Simulation summary

formula & symmetry & case & experiment & functional & remark & result \\
\hline
monoclinic Cu2O7Si3 & P2_1/m, monoclinic & - & - & r²SCAN+U+rVV10 & - & cell volume per atom 14.3 Å3/atom \\
rhombohedral ordered Hg0.5Cd0.5Se0.5S0.5(01-15) & R3m, rhombohedral & - & - & r²SCAN+rVV10 & may be polar & surface energy γ 0.54 J m⁻² \\
tetragonal GaNaTe2 & I-42d, tetragonal & - & - & r2SCAN & - & bulk elastic modulus 24 GPa \\
Sc8HfB12N2F & P-3m1 & - & - & PBEsol & - & cell volume per atom 10.3 Å3/atom \\
tetragonal BeHgTe4Zn2 & P-42m, tetragonal & - & - & r²SCAN+rVV10 & - & volumetric mass density 6.29 g/cm3; decomposition energy (negative if stable) 27 meV atom⁻¹; E_coh 2.65 eV atom⁻¹ \\
trigonal Ga2O25Ti49 & P3m1, trigonal & - & - & r2SCAN & - & E_form -1.94 eV atom⁻¹ \\
monoclinic MoO10TiV2 & P2_1, monoclinic & - & - & r²SCAN+U & - & calculated minimum direct energy gap 2.28 eV \\
hexagonal INd2Zn2 & P6_3/mmc, hexagonal & - & - & r²SCAN+rVV10 & - & surface energy weighted by Wulff facet area fractions 0.82 J m⁻²; area fraction of the dominant facet family in the Wulff shape 34 %; flatness of the crystal's equilibrium form 1.89; Wulff shape elongation 1; Wulff crystal sphericity 0.90; energy of formation of a 5 nm nanocrystal -0.559 eV atom⁻¹ \\
BiMg4Al5Te10 & P1 & - & - & r²SCAN+rVV10 & - & shear modulus of elasticity 17 GPa; Young's modulus 43 GPa \\
trigonal BrC2Sc3 & P-3m1, trigonal & - & - & r2SCAN & - & area fraction of the dominant facet family in the Wulff shape 53 %; Wulff shape elongation 1; Wulff crystal sphericity 0.71; energy of formation of a 5 nm nanocrystal -0.943 eV atom⁻¹ \\
hexagonal N8ReW3 & P-6m2, hexagonal & - & - & r2SCAN & - & cell volume per atom 9.5 Å3/atom \\
Li4NiSn4O12 & Pc & - & - & r2SCAN & - & E_form -1.80 eV atom⁻¹ \\
triclinic BiO7TlY2 & P-1, triclinic & - & - & r2SCAN & - & volumetric mass density 7.65 g/cm3; decomposition energy (negative if stable) 5 meV atom⁻¹; E_coh 5.23 eV atom⁻¹ \\
tetragonal AlFe6Ge(1 1 2) & P4/mmm, tetragonal & - & - & r2SCAN & - & vacuum work function 4.69 eV \\
tetragonal CN4Si2 & P4_2/m, tetragonal & - & - & r2SCAN & - & volumetric mass density 1.60 g/cm3; decomposition energy (negative if stable) 163 meV atom⁻¹; E_coh 5.84 eV atom⁻¹ \\
tetragonal CaCs2GeO4 & I-4, tetragonal & - & - & r2SCAN & - & volumetric mass density 4.48 g/cm3; decomposition energy (negative if stable) 11 meV atom⁻¹; E_coh 4.55 eV atom⁻¹ \\
delafossite AgAlO2 & R-3m & - & band gap 3.2 eV (3-layer polytype, powder, diffuse reflectance) & HSE06 & - & calculated bandgap energy 2.81 eV \\
LiLu2CuSe4 & R3m & - & - & r²SCAN+rVV10 & - & E_form -1.62 eV atom⁻¹ \\
rhombohedral KO3Zr4 & R-3m, rhombohedral & - & - & r2SCAN & - & magnetization M 0.00 μB/atom \\
Ti2WNi & Fm-3m & (221) surface, no spin & - & PBEsol & - & vacuum work function 4.11 eV \\
Mg3Pt & P63cm & - & formation enthalpy -215.6 kJ/mol (powder, 298 K, solution calorimetry) & r2SCAN & - & E_form -0.62 eV atom⁻¹ \\
SrY2Ga2O5S2 & I4/mmm & start: r²SCAN & - & G₀W₀@r²SCAN & - & minimum direct gap from r²SCAN-based G₀W₀ 4.13 eV; lowest direct bandgap relative to the fundamental bandgap (one-shot GW from r2SCAN) 0.00 eV \\
triclinic Ba20OTe19(0 0 1) & P-1, triclinic & - & - & RPBE & - & H adsorption energy (RPBE) 0.34 eV \\
CdGa35Al3N39 & R3 & - & - & r2SCAN & - & calculated bandgap energy 0.00 eV \\